DFT results

cubic BaBiO3 [Fm-3m]; DFT (r2SCAN); volume: 17 Å³/atom [lab value: volume = 16.90 Å³/atom (diffraction)]
LuMn2GaGe [No. 107]; DFT (r2SCAN); volume: 18 Å³/atom
TcClF3 [No. 113]; r2SCAN+rVV10; volume: 16 Å³/atom
Co3Sn2Si6 [C2/m], no spin; DFT (r2SCAN); volume: 15 Å³/atom